First-principles data

Calculations on defect stannite zinc gallium selenide with HSEsol yield an E<sub>f</sub> of -0.77 eV atom⁻¹.
Calculations on GaGeSe in R-3m with r2SCAN+rVV10 yield an E<sub>f</sub> of -0.44 eV atom⁻¹.
With HSE06 hybrid DFT, we obtain for Sr3Lu2O5Br2 in I4/mmm an E<sub>f</sub> of -3.00 eV atom⁻¹.
With r2SCAN meta-GGA, we obtain for EuGe<sub>2</sub>Mn<sub>2</sub> in I4/mmm an E<sub>f</sub> of -0.57 eV atom⁻¹.
With r2SCAN meta-GGA, we obtain for CoMn<sub>2</sub>Ni in Imm2 an E<sub>f</sub> of -0.14 eV atom⁻¹.
With GGA-PBE, we obtain for cesium molybdate in Cmcm an E<sub>f</sub> of -2.14 eV atom⁻¹. Measurements on Cs2MoO4 (Pnma) find a formation enthalpy of -1515 kJ/mol (powder, 298.15 K, solution calorimetry in CsOH solution).
With r2SCAN meta-GGA, we obtain for CsRbTe in Pnma an E<sub>f</sub> of -1.24 eV atom⁻¹.
Calculations on I<sub>2</sub>SeSr<sub>2</sub> in P-3m1 with vdW-DF3-opt2 yield an E<sub>f</sub> of -1.88 eV atom⁻¹.
With r2SCAN+rVV10, we obtain for AuTeTl in P2<sub>1</sub>3 an E<sub>f</sub> of -0.15 eV atom⁻¹.
With r2SCAN+rVV10, we obtain for As<sub>11</sub>Cs<sub>3</sub> in C2 an E<sub>f</sub> of -0.34 eV atom⁻¹.
Calculations on ordered K<sub>1.25</sub>Na<sub>0.75</sub>S in P-42m with HSEsol yield an E<sub>f</sub> of -1.15 eV atom⁻¹.
With r2SCAN meta-GGA, we obtain for rubidium hydroxide in P3<sub>1</sub> an E<sub>f</sub> of -1.36 eV atom⁻¹. In experiments on RbOH (P21/m), the formation enthalpy is -419 kJ/mol (298 K).